lead sulphite (PbSO$_{3}$) [#62], (001) slab, 6.8 Å thin film; PBEsol; EA: 2.69 eV
ordered Sc$_{0.8}$Al$_{0.2}$N [#71]; r2SCAN; cell volume per atom: 10.9 A^3/atom
β-YPS, (110) slab, 16.3 Å thin film; HSE06@PBE; computed min. direct gap: 5.894 eV
cadmium dichloride (CdCl$_{2}$) [#166], 2D sheet, 1L nanosheet; revPBE+D3(BJ); ionization energy: 7.92 eV
ZnSiSb2 [R3m], Sn substituting for Si, 1 in 13; PBEsol; unit-cell parameter a: 4.283 Å; lattice parameter c: 20.79 Å; mean dopant–neighbour distance over the 4 closest atoms: 2.862 Å; relative change in volume per atom: 0.941 %
CsCl-type AuMg, (110) slab, 16.1 Å thin film; PBEsol; work function Φ: 4.15 eV
Al$_{2}$Ga$_{2}$P$_{3}$Cl$_{3}$, (100) slab, slab thickness of about 10 Å, surface indexed in the ordered cell; HSE06@PBE; EA: 3.89 eV
AuZr$_{2}$ [#139]; WC; computed band gap E$_{g}$: 0.00 eV
SnSi$_{2}$ [#156], (11-20) slab, slab thickness 8.3 Å, H-passivated; PBE; distance between the slab's top and bottom atomic planes, not counting H: 6.439 Å; shortest distance between non-H atoms: 2.355 Å
lithium zinc orthogermanate (Li$_{2}$ZnGeO$_{4}$) [#12], (010) slab, 7.3 Å thin film; PBEsol; EA: 3.59 eV
Al2Cu [P-3m1], (10-10) surface, 12.3 Å film; PET-OMat-S (machine-learned potential); surface energy: 1.03 J/m2
ordered ZnSe$_{0.5}$Te$_{0.5}$ [#160], Bi dopant on a Se site, 14.3% Bi-doped; mBJ (remark: doubtful); total magnetic moment per cell: 1 μB
CaC2-type barium dioxide; HSE06; computed width of the largest electronic gap close to E$_{F}$: 3.857 eV; computed HOMO-LUMO energy gap ΔE$_{HL}$: 3.857 eV
ordered Li$_{2}$S$_{0.5}$Se$_{0.5}$ [#166], (11-20) slab, 4.2 Å thin film; PBE; EA: 1.93 eV
PdCoGe$_{2}$ [#31]; PBE; DOS within ~0.2 eV of E$_{F}$: 0.371 states/eV per atom
HfTi$_{2}$CN$_{2}$ [#156], (0001) biaxial strain, ε$_{∥}$ = +2.4%; PBEsol; unit-cell parameter a: 3.156 Å; lattice parameter c: 7.373 Å
Si$_{3}$C [#166], P dopant on a Si site (next to 3 C), 16.7% P-doped; PBEsol; DOS within ~0.4 eV of E$_{F}$: 0.233 states/eV per atom
cadmium tin diphosphide (CdSnP$_{2}$) [#160], Te dopant on a P site (next to 3 Cd and 1 Sn), 25% Te-doped; PBEsol; unit-cell parameter a: 4.331 Å; lattice parameter c: 20.76 Å; mean dopant–neighbour distance over the 4 closest atoms: 2.810 Å; relative change in volume per atom: 10.96 %
ordered SrZr$_{0.5}$Ti$_{0.5}$O$_{3}$ [#87]; r2SCAN+D3(BJ) (remark: doubtful: it includes the strain energy of another functional's geometry); formation energy: -3.56 eV atom⁻¹
BiAs$_{2}$Sb$_{3}$Se$_{4}$Te$_{5}$, 2D sheet; vdW-DF-C09 (remark: doubtful); ionization energy: 4.79 eV
PtHfS$_{4}$ [#10], 2D sheet, 1L nanosheet; LDA (remark: doubtful: the cell's symmetry or starting geometry may have kept it from a lower structure); ionization energy: 6.21 eV
LiMgP [#189], (10-10) slab, 22.7 Å thin film; PBEsol; ionization energy: 3.88 eV
L12 Zn$_{3}$Nb, (111) slab, 6.8 Å thin film; PBE; DOS within ~0.2 eV of E$_{F}$: 0.970 states/eV per atom
CoRhFe$_{2}$ [#123], (110) slab, 6.1 Å thin film; PBEsol; work function Φ: 4.92 eV
VO2, (100) film, about 11 Å thick, with Se for the outermost O; PBEsol; ⟨d$_{NN}$⟩: 1.916 Å; out-of-plane distance between the outermost atoms: 12.48 Å; substituent–host NN distance in the slab: 2.421 Å
MgCaF$_{4}$ [#65], Sb dopant on a Mg site, 1 out of 4; LAK (remark: doubtful: it includes the strain energy of another functional's geometry); ΔE$_{sub}$: 6.03 eV
ThCr2Si2-type Ru$_{2}$BaAs$_{2}$; PBE; DOS within ~0.4 eV of E$_{F}$: 0.413 states/eV per atom
HfZrNbTe6, I substituting for Te (next to 1 Hf and 2 Zr) in a sheet, 1 in 18; PBEsol (remark: doubtful); work function Φ: 4.57 eV
ordered CdSe$_{0.25}$Te$_{0.75}$ [#8]; PBEsol (remark: doubtful: it includes the strain energy of another functional's geometry); formation energy: -0.41 eV atom⁻¹
WSeTe, 2D sheet; HSE06 (remark: doubtful); EA: 3.81 eV
ordered HfS$_{0.5}$Se$_{1.5}$ [#156], Bi dopant on a S site, 1 out of 4; PET-OMat-S+D3(BJ) (machine-learned potential); ΔE$_{sub}$: 3.51 eV
zinc-blende indium monoantimonide; LDA; cell volume per atom: 33.8 A^3/atom; vs expt.: volume 33.85 Å³/atom (diffraction)